## polar orthorhombic (Pca21) Hf0.5Zr0.5O2 with Ca on 3.12% of the cation sites and compensating vacancies on 1.56% of the O sites, (111) film at +3% biaxial strain, one quasi-random Zr16Hf15CaO63 cell
DFT-PBEsol results
remark: not checked against measurements
unit-cell dimension a: 5.306 Å
b: 5.105 Å
unit-cell edge c: 5.119 Å

## molybdenum (space group Im-3m, #229), under a constant hydrostatic pressure of 4 GPa
DFT-PBEsol results
length of lattice vector a: 3.116 Å
experiment: Mo (bcc, Im-3m) at ambient pressure: a = 3.147 Å (293 K)

## HfO2 in space group Pca2₁ (No. 29), (011) film at +1% biaxial strain
DFT-r2SCAN results
remark: not checked against measurements
unit-cell dimension a: 5.299 Å
b: 5.032 Å
unit-cell edge c: 5.068 Å

## wurtzite Al0.75Sc0.25N with Y on 16.7% of the cation sites, stress-free, one quasi-random Al28Sc12Y8N48 cell
DFT-PBEsol results
remark: not checked against measurements
unit-cell dimension a: 3.358 Å
unit-cell edge c: 5.026 Å

## ZrO2:Be (Pca2₁, 3.12% cation-site substitution, 1.56% of O sites vacant for charge balance), (111) film at -2% biaxial strain, one quasi-random Zr31BeO63 cell
r2SCAN+rVV10 results
remark: not checked against measurements
unit-cell dimension a: 5.227 Å
b: 5.039 Å
unit-cell edge c: 5.029 Å

## CaAu2Si2 (space group I4/mmm, #139)
DFT-r2SCAN results
length of lattice vector a: 4.329 Å
unit-cell edge length c: 10.056 Å
experiment: a = 4.32, c = 10.02 Å (ThCr2Si2 type, single crystal, X-ray diffraction)

## random hcp Ru0.5Re0.5 alloy
DFT-r2SCAN results
a-axis length: 2.736 Å
lattice constant c: 4.344 Å
average Re-Re bond length: 2.718 Å
mean Re-Ru bond distance: 2.710 Å
average Ru-Ru bond length: 2.707 Å

## wz-AlN:Be,Hf with 4.17% Be and 4.17% Hf as percentages of all cation sites, stress-free, one quasi-random Al44Be2Hf2N48 cell
DFT (LDA) results
remark: not checked against measurements
unit-cell dimension a: 3.100 Å
unit-cell edge c: 4.935 Å

## In-doped wurtzite AlN with In on 8.33% of cation sites, (0001) film at +2% biaxial strain, one quasi-random Al44In4N48 cell
DFT (LDA) results
remark: not checked against measurements
unit-cell dimension a: 3.184 Å
unit-cell edge c: 4.944 Å

## TiO2 (rutile), (100) film strained 25% of the way to the lattice of RuO2, space group Pnnm, the ideal rutile cell's axes
DFT (LDA) results
remark: not checked against measurements
length of lattice vector a: 4.538 Å
lattice constant b: 4.521 Å
cell parameter along the c axis: 2.959 Å
volume per formula unit: 30.35 Å3

## L12 MgAg3 (space group Pm-3m)
DFT-r2SCAN results
length of lattice vector a: 4.119 Å
experiment: a = 4.109 Å (diffraction)

## (10-10) 180° domain wall in wurtzite Ga0.833In0.167N, the zigzag inversion boundary IDB*, one random arrangement of 216 sites
r2SCAN+rVV10 results
a-axis lattice constant of the single-domain state: 3.236 Å
monodomain lattice parameter c: 5.263 Å